Computed values

crystal & space group & case & method & remark & result & measured \\
\hline
Co$_{3}$GeSi$_{5}$ & #64 & - & r2SCAN, for the best-conducting or the mean polarisation & above a zero of ε1 at 1.86 eV that is too damped to count & first plasmon energy E$_{p}$ (best-conducting or mean polarisation) 21.86 eV & - \\
ordered In$_{0.5}$Ga$_{0.5}$F$_{3}$ & #225 & - & HSEsol & - & calculated bandgap 6.69 eV & - \\
Tl$_{2}$GeTe$_{3}$ & #62 & - & r2SCAN & - & incompressibility 18 GPa & - \\
rutile-type ZrO2 & P42/mnm & - & r2SCAN+rVV10 & - & incompressibility 217 GPa & ZrO2 (ZrO2 type, 7-coordinated, P21/c): bulk modulus = 210 GPa \\
BeAl2SiO6 & P-1 & - & HSE06 & - & calculated smallest valence-to-conduction band separation at the same k-point 7.36 eV & - \\
SiO$_{2}$ (silica) & #81 & (100) slab & PBEsol & - & surface energy γ 1.09 J m-2 & SiO2 (amorphous): mean surface energy = 0.27 J/m² (surface enthalpy) \\
CuNbO$_{3}$ & #12 & - & r2SCAN+U & - & elastic shear modulus 25 GPa; modulus of elasticity 65 GPa & - \\
TaAs & P-6m2 & - & r2SCAN+rVV10 & - & volume 17.2 Å³ per atom & - \\
Ni5O8 & Imm2 & - & Boltzmann equation in r2SCAN+U & - & coherence fraction κ$_{C}$/κ$_{L}$ at 300 K (r2SCAN+U, BTE) 2.97 %; mean relative phonon linewidth at 300 K (r2SCAN+U) 1.3 % & - \\
CdAl$_{2}$SiN$_{4}$ & #7 & - & HSE06 & - & calculated smallest valence-to-conduction band separation at the same k-point 3.74 eV; calculated band gap with SOC 3.72 eV & - \\
BeB$_{2}$S$_{4}$ & #82 & - & PBEsol & - & density ρ 2.74 g cm⁻³; energy relative to competing phases -26 meV per atom & - \\
ScBO$_{3}$ (scandium borate) & #15 & - & r2SCAN & - & magnetic moment per atom 0.00 μ_B/atom & - \\
Ca$_{5}$Sb$_{2}$Te$_{2}$ & #64 & - & HSE06 & - & calculated bandgap 1.25 eV & - \\
Li$_{2}$Zr$_{3}$N$_{4}$ & #166 & - & r2SCAN & - & volume 11.0 Å³ per atom & - \\
CaTiAu$_{2}$Sn$_{2}$ & #122 & - & r2SCAN & - & volume 22.9 Å³ per atom & - \\
Na$_{2}$Li$_{2}$Cu$_{3}$Ge$_{2}$C$_{6}$ & #164 & - & PBEsol & - & volume 14.0 Å³ per atom & - \\
spinel magnesium cobaltite & - & temperature: 300, mass of: Co, mass: 27.0 & Boltzmann equation in r2SCAN, with Co's mass set to 27 & - & average lattice thermal conductivity at 300 K (BTE, r2SCAN) with the atomic mass of one element changed 60.66 W/mK; maximum directional κ$_{L}$ at 300 K from the r2SCAN phonon Boltzmann transport equation with one element's mass modified 60.66 W/mK; minimum over directions of the lattice thermal conductivity κ$_{l}$ at 300 K from r2SCAN Boltzmann transport with mass substitution on one element 60.66 W/mK; κ$_{lat}$ anisotropy ratio (max/min) at 300 K from the r2SCAN phonon BTE with mass substitution on a single element 1.00; mean phonon thermal conductivity of the isotopically pure crystal at 300 K from the Boltzmann transport equation in r2SCAN, with the mass of one element altered 61.78 W/mK; mean phonon Γ/ω at 300 K (r2SCAN BTE, atomic mass of one species altered) 0.40 % & - \\
WMoS8 & P1 & - & r2SCAN & - & r2SCAN electronic dielectric constant 7.81 & - \\
KSbTe2 & Fd-3m & (210) surface & r2SCAN & - & surface energy γ 0.19 J m-2 & - \\
Zn$_{2}$AuGaTe$_{4}$ & #121 & - & HSE06 & - & calculated bandgap 1.32 eV & - \\
MgSb2 & Pna21 & - & r2SCAN+rVV10 & - & volume 35.6 Å³ per atom & - \\
TaW2GeSi5 & C2 & (131) surface & r2SCAN & - & surface energy γ 1.86 J m-2 & - \\
ordered BeGe$_{0.5}$Si$_{0.5}$As$_{2}$ & #82 & - & HSE06 & - & magnetic moment per atom 0.00 μ_B/atom & - \\
MnPdCu$_{6}$ & #225 & - & r2SCAN & - & maximum local magnetic moment 3.98 μB; μ$_{0M}$ 0.52 T; abs(P(E$_{F}$)) 48 %; lowest energy among non-FM spin configurations, referenced to FM 9 meV per magnetic atom & - \\
Ba$_{2}$ZnN$_{2}$ & #139 & temperature: 600, bands: hse06, carriers: electrons, doping: 19 & strained cells' levels (r2SCAN, without spin-orbit coupling) & - & conduction-band deformation potential 3.9 eV & - \\
Pb$_{2}$MnO$_{4}$ & #55 & temperature: 300 & Boltzmann equation in PET-OMat, on a structure that the potential relaxed and DFT didn't & - & orientationally averaged κ$_{ph}$ at T = 300 K from the BTE with MLIP force constants 1.95 W/mK; lattice thermal conductivity (LTC) along the highest-LTC direction, MLFF-based BTE, 300 K 3.09 W/mK; min. principal κ$_{L}$ (300 K, BTE, MLIP) 1.34 W/mK; MLIP-based Boltzmann-transport lattice thermal conductivity anisotropy (highest/lowest direction) at 300 K 2.30; average lattice thermal conductivity without isotope scattering at 300 K from the Boltzmann transport equation with a machine-learned interatomic potential 1.96 W/mK; mode-averaged relative phonon linewidth ⟨Γ/ω⟩ (MLFF + BTE, 300 K) 3.30 % & - \\
HfO$_{2}$ (hafnium oxide) & #31 & - & r2SCAN & - & volume 11.2 Å³ per atom & HfO2 (P21/c): volume = 11.53 Å³/atom (diffraction) \\
CdAu$_{2}$SiS$_{4}$ & #122 & - & r2SCANh & - & static dielectric constant κ 5.5 & - \\
CuSbTe$_{2}$ (copper antimony ditelluride) & #156 & - & r2SCAN & - & elastic shear modulus 23.7 GPa; modulus of elasticity 62.1 GPa & - \\
MnAlAsSe & #25 & temperature: 300 & Boltzmann equation in r2SCAN & without scattering by spins & average lattice thermal conductivity at 300 K from the Boltzmann transport equation with r2SCAN 8.36 W/mK; minimum over directions of the r2SCAN lattice thermal conductivity (LTC) at 300 K 4.87 W/mK; lattice thermal conductivity anisotropy κ$_{max}$/κ$_{min}$ at 300 K (r2SCAN) 2.4 & - \\
ordered Hg$_{0.25}$Zn$_{0.75}$Sb$_{2}$ & #4 & temperature: 600, bands: hse06, carriers: electrons, doping: 19 & phonons at Γ and the response to a field (r2SCAN+rVV10) & - & static dielectric constant ε$_{s}$ (AMSET input) 15.1; effective polar-mode energy E$_{po}$ 11 meV & - \\
Ga$_{8}$ON$_{7}$ & #156 & - & r2SCAN & - & ΔR between polarizations at 633 nm 2 points; avg. imaginary dielectric constant from band-to-band transitions (800–2500 nm) 3.6; volume-normalized absorption cross-section of a small spherical particle in water, averaged over λ = 700–1350 nm 19.7 μm² per μm³; volume-normalized absorption cross-section of a small spherical particle in water, averaged over λ = 400–700 nm 1.9 μm² per μm³ & - \\